| Crystal | Symmetry | Case | Functional | Remark | top zone-centre optical mode [cm-1] | measured |
|---|---|---|---|---|---|---|
| RuTi2Hf | P4/mmm | - | DFT (PBEsol) | without LO-TO splitting | 297 | - |
| rocksalt CaO | Fm-3m | +3% uniaxial deformation along [110] | PET-OMat-S+D3(BJ) (machine-learned potential) | without LO-TO splitting | 296 | unstrained CaO (Fm-3m): highest zone-centre phonon 311 cm⁻¹ |
| ordered Lu2Se2.5S0.5 | P-1 | - | r2SCAN meta-GGA | without LO-TO splitting | 271 | - |
| ZnCd2SeTe2 | I-4m2 | using the Hg2ZnSeTe2 cell parameters | PET-MAD-S 1.6 (machine-learned potential) | without LO-TO splitting | 186 | - |
| NiPt2Ti | P4/mmm | using the ZrPt2Ni cell parameters | optPBE-vdW | without LO-TO splitting | 157 | - |
| ordered CaS0.75Se0.25 | P4/mmm | at a pressure of 1.5 GPa | DFT (PBEsol) | without LO-TO splitting | 285 | - |
| CrB-type TaB | - | (001) in-plane biaxial strain of +0.8% | r2SCAN meta-GGA | without LO-TO splitting | 622 | - |
| PtRh2Ru | I-4m2 | +1% uniaxial deformation along [001] | r2SCAN meta-GGA | without LO-TO splitting | 210 | - |
| Ge7C | Amm2 | - | GFN1-xTB (tight binding) | without LO-TO splitting | 378 | - |
| RuTa3 | Immm | - | DFT (PBEsol) | without LO-TO splitting | 214 | - |
| SnAgLi2 | F-43m | - | PET-OMAD-S (machine-learned potential) | without LO-TO splitting | 337 | - |
| PtSb2 | Fm-3m | - | HSEsol | without LO-TO splitting | 135 | PtSb2 (Pa-3): highest zone-centre phonon 202 cm⁻¹ (single crystal, 295 K, far-infrared reflectivity) |
| Zn2Cu2MgSr | P-3m1 | - | r2SCAN meta-GGA | without LO-TO splitting | 258 | - |
| GaAlB2P4 | Pm | - | r2SCAN meta-GGA | without LO-TO splitting | 720 | - |
| InB3P3Sb | P3m1 | - | r2SCAN meta-GGA | without LO-TO splitting | 717 | - |
| Cu2InAlTe4 | I-4 | - | r2SCAN meta-GGA | without LO-TO splitting | 298 | - |
| Au2RhRu | I-4m2 | - | HSE06 hybrid DFT | without LO-TO splitting | 204 | - |
| ZnGeN2 | P63/mmc | - | r2SCAN meta-GGA | without LO-TO splitting | 986 | ZnGeN2 (Pna21): highest zone-centre phonon 785.9 cm⁻¹ (single crystal, polarized micro-Raman) |
| Al4SiGe3P4 | Cm | (001) in-plane biaxial strain of +1% | r2SCAN meta-GGA | without LO-TO splitting | 432 | - |
| SnPdSc | P6_3mc | - | DFT (PBEsol) | without LO-TO splitting | 247 | - |
| ZnCa2O2Br2 | C2/m | - | r2SCAN meta-GGA | without LO-TO splitting | 676 | - |
| Hg4S3Te | P-4m2 | - | DFT (PBEsol) | without LO-TO splitting | 253 | - |
| MgY2Rh2 | Immm | at 1.5 GPa | HSE06 hybrid DFT | without LO-TO splitting | 329 | - |
| T′-phase CuLa2O4 | - | (110) in-plane biaxial strain of +3%, no out-of-plane cell relaxation | PET-MAD-S 1.6 (machine-learned potential) | without LO-TO splitting | 460 | unstrained CuLa2O4 (Cmce): highest zone-centre phonon 684 cm⁻¹ (10 K, infrared reflectance with Kramers-Kronig analysis) |
| MoSi2-type AlCr2 | - | (110) in-plane biaxial strain of +1.6% | HSE06 hybrid DFT | without LO-TO splitting | 430 | - |
| Ga5In3Se5S3 | P3m1 | (0001) in-plane biaxial strain of -0.75% | r2SCAN+D3(BJ) | without LO-TO splitting | 325 | - |
| Pt4Si3Ge | Pm | -3% uniaxial strain along [001] | PET-MAD-S 1.6 (machine-learned potential) | without LO-TO splitting | 385 | - |
| Mo2RhCo | Pmmm | +3.6% uniaxial strain along [001] | r2SCAN meta-GGA | without LO-TO splitting | 218 | - |
| AlNbTi2C2 | P3m1 | - | DFT (PBEsol) | without LO-TO splitting | 668 | - |
| Cr2SrC2 | I4/mmm | - | r2SCAN meta-GGA | without LO-TO splitting | 572 | - |
| AlInMgO4 | R3m | +2% uniaxial deformation along [0001] | DFT (PBEsol) | without LO-TO splitting | 676 | - |
| Hg2Li2TeSe | C2/m | - | DFT (PBEsol) | without LO-TO splitting | 397 | - |